Calculated properties

At the GGA-PBE level, WC-type niobium nitride (P$\bar{6}$m2, #187) shows a volume per atom of 10.9 Å^3/atom. In the lab, NbN (P-6m2) shows a volume of 10.44 Å³/atom (diffraction).
At the DFT-LDA level, orthorhombic Ge1 O6 Si2 (C222, #21) (ε_[001] = -0.75%, uniaxial) shows a volume per atom of 14.5 Å^3/atom.
At the MACE-MPA-0 (machine-learned potential) level, ZrWN2 (P-3m1) shows a volume per atom of 11.2 Å^3/atom.
At the PET-OMAD-S (machine-learned potential) level, rhombohedral Au3 Rb3 Sb2 (R$\bar{3}$m, #166) (ε_[0001] = -0.75%, uniaxial) shows a volume per atom of 31.9 Å^3/atom. Experiment gives unstrained Au3 Rb3 Sb2 (R-3m) a volume of 32.49 Å³/atom (diffraction).
At the GGA-PBEsol level, Sr2CdReO6 (Fm-3m) shows a volume per atom of 13.8 Å^3/atom.
According to DFT-LDA, rhombohedral Au1 C2 Mn1 O6 (R$\bar{3}$, #148) (at 5 GPa) has a volume per atom of 9.7 Å^3/atom.
According to PBE+D3(BJ), monoclinic Mo3 Nb1 S4 Se4 (Pm, #6) has a volume per atom of 18.7 Å^3/atom.
At the GGA-PBE level, tetragonal Ca5 Ge3 H1 (I4/mcm, #140) shows a volume per atom of 24.3 Å^3/atom.
According to rev-vdW-DF2, ScGe2InTe5 (P3m1) has a volume per atom of 29.0 Å^3/atom.
At the MACE-MPA-0 (machine-learned potential) level, orthorhombic C1 Hf1 W1 (Pnma, #62) shows a volume per atom of 13.9 Å^3/atom.
At the PET-OMat-S (machine-learned potential) level, delafossite silver nickelate (R$\bar{3}$m, #166) shows a volume per atom of 12.0 Å^3/atom. Experimentally, it has a volume of 11.45 Å³/atom (diffraction).
At the PET-OMat-S (machine-learned potential) level, hexagonal Sr1 Ta1 Te3 (P6$_3$/mmc, #194) shows a volume per atom of 32.0 Å^3/atom.
At the r²SCAN level, Ga3Te2S (I4/mmm) (at 3 GPa) shows a volume per atom of 22.2 Å^3/atom.
At the GGA-PBE level, monoclinic ordered Zr$_{0.5}$Ti$_{0.5}$GeSi (P2, #3) (biaxial ε$_∥$ = +1%, (001) plane) shows a volume per atom of 16.7 Å^3/atom.
At the SevenNet-l3i5 (machine-learned potential) level, monoclinic C2 Ge2 Si3 Zr1 (Pm, #6) shows a volume per atom of 16.5 Å^3/atom.
At the GGA-PBE level, monoclinic Al1 Cu3 Ni2 (Pm, #6) (biaxial ε$_∥$ = -2.4%, (001) plane) shows a volume per atom of 11.7 Å^3/atom.
At the MS2 level, gamma-silicon nitride (Fd$\bar{3}$m, #227) shows a volume per atom of 8.2 Å^3/atom. Experiment gives Si3N4 (P63/m) a volume of 10.39 Å³/atom (150 K, diffraction).
According to DFT-LDA, monoclinic ordered Sn$_{0.25}$Ge$_{0.25}$Si$_{0.5}$O$_2$ (C2, #5) (biaxial ε$_∥$ = -2.4%, (100) plane) has a volume per atom of 12.6 Å^3/atom.
According to DFT-LDA, Cu2NiSn (Fm-3m) has a volume per atom of 13.0 Å^3/atom. In experiments on it, the volume is 13.26 Å³/atom (diffraction).
At the Tersoff (force field) level, monoclinic C1 Si7 (Pm, #6) (ε_[100] = -1.5%, uniaxial) shows a volume per atom of 16.8 Å^3/atom.
According to rev-vdW-DF2, ZnCdPb2O4 (P4mm) has a volume per atom of 16.5 Å^3/atom.
According to GGA-PBE, monoclinic Co1 Fe3 Ni8 (P2/m, #10) has a volume per atom of 11.1 Å^3/atom.
At the GGA-PBE level, orthorhombic La4 N2 Te3 (Pnnm, #58) shows a volume per atom of 30.3 Å^3/atom.
According to PET-MAD-S 1.6+D3(BJ) (machine-learned potential), cubic hafnium oxide has a volume per atom of 10.7 Å^3/atom. In experiments on HfO2 (Fm-3m), the volume is 11.15 Å³/atom (diffraction).
According to MEAM (force field), L12 NiPt$_3$ (Pm$\bar{3}$m, #221) (biaxial ε$_∥$ = -2.4%, (110) plane) has a volume per atom of 13.8 Å^3/atom.
At the MACE-MPA-0 (machine-learned potential) level, monoclinic La1 O6 Pb2 Ta1 (C2/m, #12) (biaxial ε$_∥$ = +3%, (001) plane) shows a volume per atom of 16.1 Å^3/atom.
According to PET-OMat-S (machine-learned potential), monoclinic Mn1 Mo1 N1 (P2/c, #13) has a volume per atom of 11.1 Å^3/atom.
According to GGA-PBE, tetragonal ordered InSb$_{0.5}$As$_{0.5}$ (P$\bar{4}$m2, #115) (at 4 GPa) has a volume per atom of 30.5 Å^3/atom.
According to LAK, Mg2SeTe (R3m) has a volume per atom of 30.4 Å^3/atom.
At the PBE+D3(BJ) level, monoclinic Pt1 Se4 Sn1 (P2/m, #10) shows a volume per atom of 22.4 Å^3/atom.
At the vdW-DF-C09 level, Bi2Te3-type In2Te3 (R-3m) shows a volume per atom of 30.6 Å^3/atom. In experiments on In2Te3 (F-43m), the volume is 35.18 Å³/atom (diffraction).
At the DFT-LDA level, WSTe (P-3m1) (-2.25% biaxial strain in the (0001) plane) shows a volume per atom of 19.7 Å^3/atom.